Computed values

We ran DFT (PBE) on Sm3Cr2P3 in Cmcm and found that its formation enthalpy is -0.89 eV/atom.
When TiPt2IrSi4 in Pm, monoclinic is calculated with MACE-MPA-0 (machine-learned potential), the formation enthalpy is -0.64 eV/atom.
When Mg3ZnO4 in R-3m is calculated with PBE0, the calculated band-gap energy is 5.60 eV.
We ran DFT (PBE) on GaAl2 in I4/mmm, tetragonal (at 5 GPa) and found that its DOS within ~0.2 eV of EF is 0.383 states/eV per atom.
We ran MACE-MPA-0 (machine-learned potential) on AuCuAl4 in I422, tetragonal (+1% uniaxial strain along [001]) and found that its energy relative to the unstrained structure is 0.728 meV/atom and its σ (uniaxial, tension positive) is 1.392 GPa.
When In2AsSb in P3m1 is calculated with PET-MAD-S 1.6 (machine-learned potential) (remark: without LO-TO splitting), the maximum zone-center phonon frequency (no LO-TO splitting) is 205 cm-1.
We ran DFT (PBEsol) on ThCr2Si2 in I4/mmm, tetragonal (+2% biaxial strain in the (001) plane) and found that its net magnetization is 0.00 μ_B/atom.
We ran DFT (PBE) on Pt3NiGe2Si2 in Pm, monoclinic (remark: doubtful: it includes the strain energy of another functional's geometry) and found that its formation enthalpy is -0.50 eV/atom.
When arsenic anhydride (As2O5) in Fdd2, orthorhombic is calculated with PBE+D3, the volume per atom is 15.2 Å3/atom. In the lab, As2O5 (P212121) shows a volume of 12.07 Å³/atom (diffraction).
We ran DFT (PBEsol) on rock-salt stannous sulfide (+2% biaxial strain in the (001) plane) and found that its density is 5.133 g/cm³, its mean nearest-neighbour distance is 2.855 Å, its shortest center-to-vertex distance in the S coordination polyhedron is 2.855 Å, its d_max from S to its first coordination shell is 2.923 Å and its out-of-plane strain ε⊥ for the (001) orientation is -0.372 %. In the lab, unstrained SnS (orthorhombic, Pnma) shows a density of 5.08 g/cm³.
When ScP in P63/mmc is calculated with DFT (LDA), the bulk elastic modulus is 84 GPa.
When Pb2Ti2N3F3 in Pmmm, orthorhombic is calculated with DFT (PBE), the lowest optical phonon frequency at Γ (imaginary shown as negative) is -294.6 cm-1.
When Sc2Sb2Se3Te3 in Cm, monoclinic (at 4.5 GPa) is calculated with PBE+D3(BJ), the harmonic mean of the directional hole effective masses is 0.636 m_e.
We ran PBE+D4 on Li2Zn2PAs in R3m, rhombohedral (+2.4% biaxial strain in the (0001) plane) and found that its calculated band-gap energy is 0.73 eV.
We ran GFN1-xTB (tight binding) on GeSi2N4 in R3m, rhombohedral (at 16 GPa) (remark: doubtful) and found that its harmonic mean of the directional hole effective masses is 3.064 m_e.
We ran Tersoff (force field) on Ge9Si5 in R3m (remark: without LO-TO splitting) and found that its maximum zone-center phonon frequency (no LO-TO splitting) is 501 cm-1.